Calculations on Ni3PdGe2Si2 (Pm, #6) (pressure: 5 GPa) with DFT (PBE) yield a volume of 13.4 Å³/atom.
Calculations on Ni2CoFe (Pmm2, #25) (ε_biax = -1.2% in the (100) plane) with MEAM (force field) yield a volume of 11.1 Å³/atom.
Calculations on TaWAs2 (Pmm2) (-2.4% biaxial strain in the (100) plane) with r2SCAN meta-GGA yield a volume of 16.3 Å³/atom.
Calculations on zinc blende SiGe with PW91 yield a volume of 22.1 Å³/atom.
Calculations on ZnCd3SSe3 (Cm, #8) (ε_biax = +2% in the (001) plane) with Stillinger-Weber (force field) yield a volume of 26.2 Å³/atom.
Calculations on Si4CGe3 (Amm2, #38) (+1.5% strain applied along the [100] axis) with GFN1-xTB (tight binding) yield a volume of 19.9 Å³/atom.
Calculations on Pb2Si3C3Sn2 (R3m, #160) with SevenNet-0 (machine-learned potential) yield a volume of 18.8 Å³/atom.
Calculations on ScAl2N3 (P3m1, #156) (+3% strain applied along the [1-100] axis) with PET-MAD-S 1.6 (machine-learned potential) yield a volume of 11.9 Å³/atom.
Calculations on Ga4Te2SeS (P3m1) (P3m1 order with 12% unlike pairs) with DFT-LDA yield a volume of 25.4 Å³/atom.
With DFT (PBE), we obtain for Bi2TlRbO4 (C2, #5) a volume of 23.6 Å³/atom.
Calculations on InScN2 (P4/mmm, #123) with PET-MAD-S 1.6 (machine-learned potential) yield a volume of 12.0 Å³/atom.
With TPSS, we obtain for Pb2GeSi (R3m, #160) a volume of 28.4 Å³/atom.
Calculations on Ru2TaTi (P4/mmm, #123) (ε_biax = -0.5% in the (001) plane) with PET-MAD-S 1.6 (machine-learned potential) yield a volume of 15.2 Å³/atom.
With PET-OMAD-S (machine-learned potential), we obtain for PtH4 (I41md, #109) (ε_biax = +2% in the (001) plane) a volume of 7.9 Å³/atom.
Experiment gives Ni12TbB6 (Cmc21) a volume of 10.18 Å³/atom (diffraction). With DFT (PBE), we obtain for Ni12TbB6 (R-3m, #166) a volume of 10.1 Å³/atom.
With r2SCAN meta-GGA, we obtain for Hf3Si3N8 (C2, #5) (pressure: 5 GPa) a volume of 11.3 Å³/atom.
In the lab, Cu2MgSiS4 (Pmn21) shows a volume of 18.83 Å³/atom (293 K, diffraction). Calculations on wurtz-stannite Cu2MgSiS4 with r2SCAN+D4 yield a volume of 18.4 Å³/atom.
Calculations on SnSiGe2 (P3m1) (+1% biaxial strain in the (0001) plane) with GFN1-xTB (tight binding) yield a volume of 25.9 Å³/atom.
Calculations on Ge2V2Te5 (P-3m1, #164) (ε_biax = -1% in the (0001) plane) with rVV10 yield a volume of 26.9 Å³/atom.
With PBE+U, we obtain for Au9GdSi2 (I41/amd, #141) a volume of 18.9 Å³/atom.
Calculations on SnK2GeO4 (C2, #5) with SevenNet-0 (machine-learned potential) yield a volume of 17.8 Å³/atom.
With DFT (PBEsol), we obtain for SnSi3 (P3m1) a volume of 23.2 Å³/atom.
With DFT (PBEsol), we obtain for cubic spinel Ga2ZnO4 (+2% strain applied along the [111] axis) a volume of 10.5 Å³/atom.
With DFT (PBE), we obtain for Al2TiLaO6 (P-3m1, #164) a volume of 11.9 Å³/atom.